Calculated properties

We ran SevenNet-0 (machine-learned potential) on a Se substitutional on Cl (site 2 of 4) in BaMgF$_2$Cl$_2$ in Cm (1 in 8) and found that its substitution energy E$_{sub}$ is 2.6 eV.

When In substituting for Nb in NbMoS4 in P-6m2 (1 in 4) is calculated with GFN1-xTB (tight binding) (remark: doubtful: it relaxed to a cell whose proportions differ from the given one's by over 8%), the average DOS within approximately ±0.4 eV of the Fermi level is 0.497 states/eV per atom.

When the (111) surface plane of body-centered cubic Au (8.6 Å film) is calculated with LDA, the theoretical E$_{gap}$ is 0.0 eV. Experimentally, bulk Au (Fm-3m) has a band gap of 0 eV (a metal, no gap).

We ran PBE on Hf3ZrNi7Ge6 in R-3m and found that its volume per atom is 15 Å³ per atom.

We ran r2SCAN on PdNi5 in C2/m and found that its average DOS within approximately ±0.4 eV of the Fermi level is 1.136 states/eV per atom, its DOS spin polarization near E$_F$ is -75.15 % and its max. atomic spin moment m$_s$ is 0.844 μB.

We ran r2SCAN+D3(BJ) on the (11$\bar{2}$0) surface plane of InAl$_2$N$_2$As in P3m1 (5.2 Å film) and found that its electron affinity (EA) is 4.5 eV.

When neutral antisite As on the P sublattice (site 3 of 4) in ordered GaP$_{0.8}$As$_{0.2}$ in Cm (30-atom cell, from the pure elements) is calculated with PET-MAD-S 1.6 (machine-learned potential), the defect formation energy is 0.2 eV.

When the (101) surface plane of L10 NiFe in P4/mmm (12.3 Å film) is calculated with PBE, the average DOS within approximately ±0.2 eV of the Fermi level is 0.813 states/eV per atom, the DOS spin polarization near E$_F$ is -57.34 % and the max. atomic spin moment m$_s$ is 2.813 μB.

We ran PBE on a N substitutional on C (next to 4 V and 2 Zr) in ZrVC$_2$ in P4/mmm (1 in 16) (remark: doubtful: it includes the strain energy of another functional's geometry) and found that its substitution energy E$_{sub}$ is -2.2 eV.

We ran PET-OMAD-S (machine-learned potential) on the (100) surface of CsCNS in Pnma (8.2 Å film) and found that its surface energy is 0.1 J m-2.

We ran LDA on the (11-20) surface of LiGaSe2 in R3m (8.1 Å film) and found that its electron affinity (EA) is 4.7 eV.

We ran PET-OMAD-S (machine-learned potential) on the (010) surface plane of ordered Ge$_{0.5}$SiSn$_{0.5}$C in Cm (6.9 Å film) and found that its surface energy is 1.4 J m-2.

When a N substitutional on O in CsO in Immm (1 in 16) is calculated with PBEsol, the substitution energy E$_{sub}$ is 2.8 eV.

We ran PBEsol on the (100) surface plane of TiGeSi in Fdd2 (6.2 Å film) and found that its electron work function is 4.1 eV.

When a C substitutional on Ge in ordered Si$_{0.5}$Ge$_{0.5}$ in R$\bar{3}$m (1 in 14) is calculated with PBEsol, the substitution energy E$_{sub}$ is 1.4 eV.

When PdNiSi$_2$ in P2$_1$/m is calculated with PBE, the E$_f$ is -0.5 eV/atom.

When the neutral C vacancy (site 3 of 5) in ordered Sn$_{0.2}$Si$_{0.8}$C in Cm (30-atom cell, from the pure elements) is calculated with PBEsol, the defect formation energy is 4.5 eV.

We ran PBEsol on the (010) surface plane of ordered SnS$_{0.5}$Te$_{0.5}$ in Cm (4.3 Å film) and found that its surface energy is 0.2 J m-2.

We ran PBE+rVV10L on BiSbTe3 in R3m and found that its volume per atom is 34 Å³ per atom.

We ran SevenNet-0 (machine-learned potential) on a neutral Se vacancy (next to 3 Mg and 1 Zn) in MgZnSe2 in P3m1 (36-atom cell, from the pure elements) and found that its defect formation energy is 4.0 eV.

We ran rev-vdW-DF2 on the (110) surface plane of TiCuAl$_2$ in P4/mmm (4.0 Å film) and found that its theoretical E$_{gap}$ is 0.0 eV.

When a Cd substitutional on Ga in Be$_4$ReGa in F$\bar{4}$3m (1 in 4) is calculated with r2SCAN, the average DOS within approximately ±0.4 eV of the Fermi level is 0.439 states/eV per atom.

We ran PW91 on a Sb substitutional on Se (13-fold site) in La$_4$Se$_3$O$_4$ in Amm2 (1 in 9) (remark: doubtful) and found that its net μ$_{spin}$ per cell is 0.333 μB and its max. atomic spin moment m$_s$ is 0.117 μB.

We ran LDA on the neutral Al vacancy in CdInAlO$_4$ in R3m (28-atom cell) and found that its net μ$_{spin}$ per cell is 3 μB and its max. atomic spin moment m$_s$ is 0.415 μB.